Au2In in P6_3/mmc, in the unit cell of Cu2In
functional: r²SCAN
electronic DOS in a window of about ±0.2 eV centered on the Fermi energy: 0.147 states/eV per atom

Sr2TiNbO6 in P4/mmm
functional: r²SCAN
heat of formation: -3.3 eV atom⁻¹

bcc indium metal, uniaxial [111] strain of -1%
functional: GGA-PBEsol
volume: 26 Å³ per atom
experiment: unstrained In (I4/mmm): volume 26.02 Å³/atom (diffraction)

PtAuIn4 in R-3m, biaxially strained by +2.25% in the (0001) plane
functional: GGA-PBEsol
a-axis lattice constant: 4.658 Å
c-axis lattice parameter: 21.86 Å
density ρ: 10.33 g/cc
mean nearest-neighbour (NN) spacing: 2.766 Å
d_min(Pt–first shell): 2.714 Å
maximum distance from Pt to its first-shell neighbors: 2.806 Å

W4Cu3 in Fmm2
functional: revPBE
electronic DOS in a window of about ±0.2 eV centered on the Fermi energy: 0.652 states/eV per atom

copper(II) sulphide in F-43m
functional: r²SCAN
electronic DOS in a window of about ±0.2 eV centered on the Fermi energy: 0.800 states/eV per atom
average Fermi velocity: 5.019 10⁵ m/s

BaSnF6 in R-3, +1.5% biaxial strain in the (0001) plane
functional: mBJ
effective mass of electrons: 0.96 m0

Mg3B5C in Amm2
functional: GGA-PBE
heat of formation: -0.1 eV atom⁻¹

Zr3Mo2AlN6 in P3m1, uniaxial [0001] strain of +1.5%
functional: GGA-PBEsol
volume: 11 Å³ per atom

cubic pyrochlore lead pyrotantalate, 3 GPa
functional: HSE
theoretical smallest direct gap: 2.589 eV

BeSO4 in I-4, -3% uniaxial strain along [110]
functional: GGA-PBEsol
c-axis lattice parameter: 6.992 Å
density ρ: 2.515 g/cc
mean nearest-neighbour (NN) spacing: 1.500 Å
d_min(O–first shell): 1.476 Å
maximum distance from O to its first-shell neighbors: 1.621 Å
⟨ε⊥⟩: 0.257 %
experiment: unstrained BeSO4 (I-4): a = 4.49, c = 6.9 Å (diffraction), density 2.54 g/cm³ (298 K, X-ray density, ambient temperature, crystallographic)

ordered Hf0.5Zr0.5O2 in Cmmm
functional: GGA-PBE
remark: doubtful: it includes the strain energy of another functional's geometry
heat of formation: -3.5 eV atom⁻¹

Ge3C in C2/m, biaxially strained by -2% in the (010) plane
functional: r²SCAN
electronic DOS in a window of about ±0.2 eV centered on the Fermi energy: 0.049 states/eV per atom
energy relative to the unstrained structure: 10.63 meV atom⁻¹
average in-plane stress (tensile positive): -5.130 GPa

Zn4Se2STe in Pm
functional: PBE+D4
effective mass of electrons: 0.11 m0

chalcopyrite magnesium silicon nitride in I-42d, uniaxial [110] strain of +1%
functional: GGA-PBEsol
⟨ε⊥⟩: -0.391 %

Ga2AlPAs2 in P3m1
functional: AM05
remark: doubtful
relative permittivity εr (electronic contribution, averaged over directions): 11.42
n∞ (orientational average): 3.379

niobium monoarsenide in I4_1md, biaxially strained by +1.2% in the (001) plane
functional: GGA-PBEsol
a-axis lattice constant: 3.482 Å
c-axis lattice parameter: 11.44 Å
density ρ: 8.035 g/cc
mean nearest-neighbour (NN) spacing: 2.609 Å
d_min(Nb–first shell): 2.609 Å
maximum distance from Nb to its first-shell neighbors: 2.627 Å
experiment: unstrained NbAs (tetragonal, I41md): a = 3.454, c = 11.684 Å (powder, 300 K, synchrotron XRD), density 7.93 g/cm³

YScTi2O6 in P-3m1, in the unit cell of YScAl2O6
functional: GGA-PBEsol
electronic DOS in a window of about ±0.2 eV centered on the Fermi energy: 0.450 states/eV per atom
spin polarisation of the electronic states near the Fermi level: 41.07 %
maximum spin magnetic moment on a single atom: 0.320 μ_B

LaScB2O6 in R-3
functional: GGA-PBEsol
volume: 12 Å³ per atom

Ge2ZrTiO6 in Pmm2
functional: GGA-PBE
effective mass of electrons: 0.45 m0

Li2BiSbO6 in P4/m
functional: r²SCAN
effective mass of electrons: 0.31 m0

otavite (CdCO3) in R-3c
functional: GGA-PBEsol
effective mass of electrons: 0.58 m0

HfZr2WCl12 in R-3m
functional: LDA
a-axis lattice constant: 6.848 Å
c-axis lattice parameter: 33.45 Å
density ρ: 3.558 g/cc
mean nearest-neighbour (NN) spacing: 2.385 Å

t-elemental selenium, biaxially strained by -0.8% in the (0001) plane
functional: PBEsol+D3
softest optical mode frequency at q = 0 (negative if unstable): 138.3 1/cm